Crystal	Symmetry	Case	Theory	Remark	Result	experimental value
RhNiCu$_{2}$ (11$\bar{2}$0) surface	R$\bar{3}$m, no. 166	3.9 Å thick	DFT-HSE06	-	DOS near E$_{F}$ (about ±0.2 eV) 0.254 states/eV per atom; near-E$_{F}$ spin polarization 3.23 %; largest single-site spin moment (m$_{max}$) 1.096 μB	-
Hf$_{3}$PtCu$_{2}$Zn$_{3}$ (10$\bar{1}$0) surface	P$\bar{6}$2m, no. 189	17.7 Å thick	r2SCAN+SOC	-	DOS near E$_{F}$ (about ±0.2 eV) 0.748 states/eV per atom	-
ZrNi$_{2}$Si	-	film, in (10$\bar{1}$0) orientation,, approximately 10 Å thick, indexed in the ordered unit cell, with Pd on the outermost Ni sites	DFT-HSE06	-	DOS near E$_{F}$ (about ±0.2 eV) 0.491 states/eV per atom	-
Pd$_{5}$Au (010) surface	C2/m, no. 12	12.4 Å thick	HSE12s	doubtful	DOS near E$_{F}$ (about ±0.2 eV) 1.217 states/eV per atom	-
Ag$_{2}$Te$_{2}$S (010) surface	C2/m, no. 12	8.5 Å thick	DFT (LDA)	-	DOS near E$_{F}$ (about ±0.2 eV) 0.360 states/eV per atom	-
Ni3Fe	P4/mmm	-	optB86b-vdW	-	DOS near E$_{F}$ (about ±0.2 eV) 1.216 states/eV per atom; mean carrier speed at the Fermi energy 2.688 10⁵ m/s; near-E$_{F}$ spin polarization -65.04 %; largest single-site spin moment (m$_{max}$) 2.532 μB	Ni3Fe (Pm-3m): ordered moment = 2.97 μB (for Fe, neutron diffraction)
MoPd5	P-62m	(10-10) surface, 16.5 Å film	N12	-	DOS near E$_{F}$ (about ±0.2 eV) 1.018 states/eV per atom	-
CeTeCl	-	film, in (001) orientation,, ~8 Å thick, outermost Te replaced by S	TASK	-	DOS near E$_{F}$ (about ±0.2 eV) 1.821 states/eV per atom; near-E$_{F}$ spin polarization 100 %; largest single-site spin moment (m$_{max}$) 1.043 μB	-
ZrPtPdIn	F-43m	(110) surface, 4.6 Å film	r2SCAN+SOC	-	DOS near E$_{F}$ (about ±0.2 eV) 0.766 states/eV per atom	-
VIr$_{2}$Zn (110) surface	P4/mmm, no. 123	5.9 Å thick	DFT-PBEsol	doubtful	DOS near E$_{F}$ (about ±0.2 eV) 0.831 states/eV per atom	-
Zr$_{4}$NiCu (101) surface	P4/mcc, no. 124	8.0 Å thick	MS0	-	DOS near E$_{F}$ (about ±0.2 eV) 1.209 states/eV per atom	-
Pd$_{4}$P	I4$_{1}$/a, no. 88	-	r2SCAN+SOC	-	DOS near E$_{F}$ (about ±0.2 eV) 0.395 states/eV per atom	-